Computed values

Within SevenNet-0 (machine-learned potential), Tl₂TeCl₆ in Fm3̄m, #225 ((001) biaxial strain, ε = +0.75%) is found to have a volume per atom of 31 Å^3/atom. In experiments on unstrained Tl2TeCl6 (Fm-3m), the volume is 28.68 Å³/atom (diffraction).
Within LAK, SiO2 in I41/amd is found to have a calculated energy gap of 7.0 eV. Measurements on SiO2 (hexagonal, P3121) find a band gap of 8.9 eV (direct).
MnFe2Al in I4/mmm (+1.5% biaxial strain in the (100) plane) was studied in DFT-LDA, where its magnetic moment per atom equals 0.0 Bohr magnetons per atom. In experiments on unstrained MnFe2Al (L21), the saturation moment per atom is 0.395 μB (spontaneous magnetisation at 4.2 or 5 K).
LiCuTi₄S₈ in F4̄3m, #216 ([111] axis strained uniaxially by +1%) was studied in DFT (PBE) (remark: doubtful), where its N(E) within ~0.4 eV of E_F equals 0.493 states/eV per atom.
CrNbS₄ in P6̄m2, #187 ((0001) biaxial strain, ε = +0.5%) was studied in revTPSS (remark: doubtful), where its calculated energy gap equals 0.0 eV.
An ultrathin sheet of ordered MoSSe₀.₅Te₀.₅ was studied in DFT-LDA (remark: doubtful), where its electron affinity equals 3.7 eV.
AuLi in P63/mmc was studied in DFT (PBEsol), where its lowest zone-centre optic mode frequency (negative when imaginary) equals 81.55 cm^-1.
Li3PS2Se2 in Fmm2 was studied in r2SCAN meta-GGA, where its volume per atom equals 21 Å^3/atom.
Sc₂AlBiO₆ in R3, #146 (R3-ordered, unlike-pair fraction 38%) was studied in DFT (PBEsol), where its mass density equals 5.995 g cm⁻³, its mean nearest-neighbour (NN) spacing equals 2.012 angstrom, its lattice constant a equals 5.367 angstrom and its c equals 28.11 angstrom.
Within SevenNet-l3i5 (machine-learned potential), Ta₂WN₃ in R32, #155 is found to have a C44 of 126.3 GPa, a Poisson's ratio from the Hill-averaged bulk and shear moduli of 0.297, an isotropic aggregate V_P of 5.710 km s⁻¹, a shear sound speed (polycrystalline) of 3.067 km s⁻¹ and a θ_D^el of 465.8 K.
Bi₂Te₃ in R3̄m, #166 was studied in SevenNet-l3i5+D3(BJ) (machine-learned potential), where its C44 equals 24.57 GPa and its Poisson's ratio from the Hill-averaged bulk and shear moduli equals 0.304. Experimentally, it has a C44 of 27.4 GPa (at room temperature, on a single crystal).
MnZnO₃ in R32, #155 ((0001) biaxial strain, ε = +3%) was studied in HSE06 hybrid DFT, where its calculated E_g^dir equals 2.979 eV and its highest spin magnetic moment among all atomic sites equals 2.611 Bohr magnetons.
ZnGeN₂ in R3̄m, #166 was studied in HSE06@PBE, where its calculated energy gap equals 1.8 eV. Measurements on ZnGeN2 (orthorhombic, Pna21) find a band gap of 3.3 eV (direct).
TaSbS₅ in I4mm, #107 was studied in DFT-LDA, where its N(E) within ~0.2 eV of E_F equals 0.445 states/eV per atom.
Sr₃P₄ in Fdd2, #43 ([001] axis strained uniaxially by +4.5%) was studied in PET-OMAD-S (machine-learned potential), where its volume per atom equals 26 Å^3/atom. Measurements on unstrained Sr3P4 (Fdd2) find a volume of 25.90 Å³/atom (diffraction).
W3MoS4Se4 in Pm (+1.5% uniaxial strain along [010], other dimensions held) was studied in DFT-LDA (remark: doubtful), where its conduction-band effective mass equals 0.67 mₑ.
Within PBE+D3, InSe in R3m, #160 ((0001) biaxial strain, ε = +1.5%) is found to have a lowest zone-centre optic mode frequency (negative when imaginary) of 39.14 cm^-1.
Within SevenNet-0 (machine-learned potential), BaTiO₂S in Pm, #6 is found to have a formation energy from the elements of -2.6 eV per atom.
An ultrathin sheet of VS₂ (in-plane uniaxial ε = +3%, ⊥ shortest lattice translation) was studied in PET-OMat-S (machine-learned potential), where its elastic strain energy equals 6.262 meV/atom and its in-plane uniaxial stress (+ tensile, − compressive) equals 2.249 N/m.
LaAgPb₅ in P4/mmm, #123 ((001) biaxial strain, ε = +1.5%) was studied in PBE+D3(BJ), where its calculated energy gap equals 0.0 eV.
1T-HfSe2 in P-3m1 was studied in optB88-vdW, where its lowest zone-centre optic mode frequency (negative when imaginary) equals 92.48 cm^-1.
Within GW (G0W0 from PBEsol), GaB₂N₂P in P3m1, #156 is found to have a calculated E_g^dir of 1.818 eV.
Within DFT (PBEsol), GeHfO₃ in Pm3̄m, #221 (at the lattice parameters of GeTiO₃) is found to have a calculated energy gap of 1.8 eV.
Within GW (G0W0 from PBE), KLiTe in P4/nmm (+3% biaxial strain in the (001) plane) is found to have a calculated E_g^dir of 3.874 eV.